Within rSCAN, potassium indium bromide (KInBr₂) (#164) (remark: doubtful: it includes the strain energy of another functional's geometry) is found to have a ΔH_f of -1.40 eV atom⁻¹.
lead aluminum niobium oxide (Pb₂AlNbO₆) (#123) was studied in SevenNet-l3i5 (machine-learned potential), where its bulk modulus B equals 165 GPa.
Within DFT-PBE, thulium yttrium iron germanide (TmYFe₄Ge₄) (#123) is found to have a ΔH_f of -0.45 eV atom⁻¹.
ordered AlSb₀.₇₅P₀.₂₅ (#215) (uniaxial strain ∥ [111]: +1%) was studied in PBE+D3, where its m_e* equals 0.21 m_e.
Within WC, Ru₃Al₄ intermetallic (#8) (cell parameters taken from Co₃Al₄) is found to have a density of states N(E) averaged over approximately E_F ± 0.2 eV of 0.498 states/eV per atom.
Within PBE+U, strontium vanadium manganese oxide (Sr₃VMn₂O₉) (#166) is found to have a ΔH_f of -2.59 eV atom⁻¹.
Within DFT-PBE, Er₆Ni₇Al₁₆ intermetallic (#225) is found to have an a-axis length of 12.37 angstrom.
Experimentally, AgSe2NbO7 (Cmcm) has a band gap of 3.12 eV (powder, 295 K, diffuse reflectance). AgSe2NbO7 (Cmcm) was studied in B3LYP, where its calculated bandgap equals 3.12 eV.
Within DFT-PBE, GdPtHgCd intermetallic (#216) (+2.4% [111] uniaxial strain, lateral dimensions fixed) is found to have a magnetic moment of 1.79 μ_B/atom.
SrCoSeO₂ (#123) (cell parameters taken from SrCoSO₂) was studied in DFT-PBEsol, where its maximum spin magnetic moment on a single atom equals 1.810 Bohr magnetons.
Within SevenNet-0 (machine-learned potential), VTi₃Si₂Ge₂ (#6) ((010)-plane biaxial strain: +1.2%) is found to have a strain energy E_s of 1.801 meV/atom and a mean in-plane stress σ_∥ (positive = tensile) of 1.540 GPa.
Within PW91, C15 ScAl2 (Fd-3m) is found to have a V/N of 18.3 Å³ per atom.
Within PET-OMAD-S+D3(BJ) (machine-learned potential), gallium aluminum nitride (Ga₅AlN₆) (#8) is found to have a V/N of 11.0 Å³ per atom.
Within DFT-PBEsol, indium gallium oxide (InGaO₃) (#155) is found to have a m_e* of 0.18 m_e.
hexagonal zinc sulfide (uniaxial strain ∥ [112̄0]: +1.6%) was studied in DFT-PBEsol, where its strain energy E_s equals 1.316 meV/atom and its uniaxial stress σ (positive in tension) equals 1.459 GPa.
In the lab, BaSe (Fm-3m) shows a volume of 35.94 Å³/atom (diffraction). Within WC, rock-salt barium selenide (#225) is found to have a V/N of 35.4 Å³ per atom.
Within PET-OMat-S (machine-learned potential), SnAl4 (R-3m) is found to have a ΔH_f of 0.13 eV atom⁻¹.
Within RPBE, hafnium zirconium oxide (HfZr₂O₆) (#164) is found to have a m_e* of 0.92 m_e.
Within PBE+D3(BJ), Bi₃SbS₃Te₃ (#160) (+2% [11̄00] uniaxial strain, lateral dimensions fixed) (remark: doubtful: the k-points may have missed a band edge, or a crossing of bands) is found to have a hole eff. mass (directional harmonic avg.) of 0.424 m_e.
Within DFT-PBE, cesium hexafluorotitanate (#164) is found to have a calculated bandgap of 5.00 eV.
Within PET-OMAD-S+D3(BJ) (machine-learned potential), tin tungsten oxide (SnWO₅) (#6) (remark: without LO-TO splitting) is found to have a maximum zone-center phonon frequency (no LO-TO splitting) of 882 cm⁻¹.
Within PBE+D3, a sheet of Sn3S4Se2 (+1.5% uniaxial strain in its plane, at right angles to a shortest lattice vector, other dimensions held) is found to have a conduction band minimum below the vacuum level of 5.22 eV.
Within HSE06@PBE, ordered CdTe₀.₅Se₀.₅ (#8) (uniaxial strain ∥ [010]: +3%) is found to have a calculated bandgap of 1.12 eV.
GeSi11 (Pmm2) (+1% uniaxial strain along [010]) was studied in GFN1-xTB (tight binding), where its hole eff. mass (directional harmonic avg.) equals 0.295 m_e, its strain energy E_s equals 0.825 meV/atom and its uniaxial stress σ (positive in tension) equals 1.183 GPa.